DFT results

r²SCAN gives the Y-Mg-Ru-Zn compound YMgRu3Zn in R3m a formation energy of -0.18 eV/atom.
r²SCAN gives BeAg2SiO4 in I-4 a formation energy of -1.94 eV/atom.
r2SCAN+U predicts that the iron oxide Fe11O16 in R-3m has a formation energy of -1.65 eV/atom.
r²SCAN gives CsClO4 in P4/n a formation energy of -0.74 eV/atom. In experiments on CsClO4 (Pnma), the formation enthalpy is -443.1 kJ/mol (298.15 K, evaluated thermochemical table).
r²SCAN predicts that the platinum gold iridium oxide Pt2Au2IrO5 in Pmn2_1 has a formation energy of -0.47 eV/atom.
r²SCAN gives the Co-Ni-Sn compound Co3NiSn2 in P-3 a formation energy of 0.08 eV/atom.
r²SCAN predicts that the strontium tin tungsten oxide Sr2SnWO6 in P1 has a formation energy of -2.55 eV/atom.
r2SCAN+rVV10 gives TiSe2S in P2_1/m a formation energy of -1.03 eV/atom.
r²SCAN predicts that NiY2BC2 in P4/nmm has a formation energy of -0.44 eV/atom.
r²SCAN gives the thallium indium oxide TlInO2 in I-42d a formation energy of -1.24 eV/atom.
r2SCAN+rVV10 gives the scandium magnesium titanium antimonide ScMg3TiSb4 in Pmn2_1 a formation energy of -0.51 eV/atom.
r2SCAN+rVV10 gives the potassium thallium bromide KTlBr4 in P2_12_12_1 a formation energy of -1.08 eV/atom.
r²SCAN predicts that Be6MgC2N2 in I4/mmm has a formation energy of -0.55 eV/atom.
r2SCAN+U gives Cu3FeO3 in Amm2 a formation energy of -0.82 eV/atom.
r²SCAN predicts that B3O3N in Cm has a formation energy of -2.15 eV/atom.
r²SCAN predicts that the Mn-Al compound MnAl2 in C2/c (NM calculation) has a formation energy of -0.04 eV/atom.
r2SCAN+rVV10 gives AuSbS3 in Pbcm a formation energy of -0.18 eV/atom.
r2SCAN+rVV10 gives the cobalt platinum iridium telluride CoPt2IrTe6 in R3m a formation energy of -0.23 eV/atom.
r²SCAN gives the aluminum tantalum oxide Al2TaO5 in Pnnm a formation energy of -3.06 eV/atom.
r2SCAN+U gives the iron scandium fluoride Fe2ScF9 in P-3m1 a formation energy of -3.17 eV/atom.
r²SCAN predicts that SrW5Ge3 in P-3m1 has a formation energy of -0.07 eV/atom.
r2SCAN+rVV10 predicts that the magnesium titanium selenide Mg2Ti2Se5 in C2/c has a formation energy of -1.35 eV/atom.
r²SCAN predicts that Lu2MoFe3 in R-3m has a formation energy of 0.00 eV/atom.
r²SCAN gives Sc4NiZn in F-43m a formation energy of -0.31 eV/atom.